Calculated properties

Calculations on the mercury gallium fluoride Hg<sub>3</sub>GaF<sub>6</sub> (No. 166) with r2SCAN+rVV10, averaged at 300 K yield a mean hole mass of 1.80 mₑ. With r2SCAN meta-GGA, we obtain for Li3Ba3Lu2BiO9 (C2221) a net moment of 0.0 μB per atom. With r2SCAN+U, we obtain for the platinum molybdenum oxide PtMoO<sub>4</sub> (No. 14) a volume of 16 Å³ per atom. When ThOTe (P4/nmm) is measured, the optical gap is 1.45 eV (at an unstated temperature, by optical absorption, on a single crystal). With HSE06 hybrid DFT, we obtain for ThOTe (thorium oxide telluride) (No. 129) a calculated band gap of 0.9 eV. With r2SCAN+U, we obtain for Cr8TiSn7As8O48 (C2) a density of 5.97 g/cm³. Calculations on a L12 TaCo<sub>3</sub>(221) slab (No. 221) with r2SCAN meta-GGA yield a work function of 4.6 eV. With r2SCAN meta-GGA, we obtain for the hafnium niobium carbide Hf<sub>3</sub>NbC<sub>4</sub> (No. 166) a shear modulus of 206 GPa and a Young's modulus of 489 GPa. In the lab, LiAlGe (F-43m) shows a volume of 17.81 Å³/atom (293 K, diffraction). With r2SCAN meta-GGA, we obtain for the lithium aluminum germanide LiAlGe (No. 216) a volume of 18 Å³ per atom.